DFT results

- cubic Pu3CSb in Pm-3m: DFT-r2SCAN volume per atom 24 Å³/atom
- orthorhombic GaZn5Pt6 in Immm: DFT-r2SCAN volume per atom 14 Å³/atom
- tetragonal Ru2HoSi2 in I4/mmm: DFT-r2SCAN volume per atom 16 Å³/atom [experimental value: volume = 16.37 Å³/atom (diffraction)]
- rhombohedral Y2SiTe in R-3m: r2SCAN+rVV10 volume per atom 27 Å³/atom
- ScFeCoB2 in I-4m2: DFT-r2SCAN volume per atom 10 Å³/atom
- orthorhombic Ga3Ni5 in Pbam: DFT-r2SCAN volume per atom 12 Å³/atom [experimental value: Ga3Ni5 (Cmmm): volume = 11.92 Å³/atom (diffraction)]
- orthorhombic PdCuAgO4 in Imma: DFT-r2SCAN volume per atom 12 Å³/atom
- monoclinic CrXeF6 in P21/c: r2SCAN+U+rVV10 volume per atom 16 Å³/atom